DFT results

compound  space group  experiment  functional  formation energy [eV per atom]
tetragonal AlNi2Mn  P4/mmm, tetragonal  AlNi2Mn (alloy, Pm-3m): formation enthalpy -128 kJ/mol, or -0.3317 eV/atom (high-temperature direct reaction calorimetry)  PET-OMat-S (machine-learned potential)  -0.38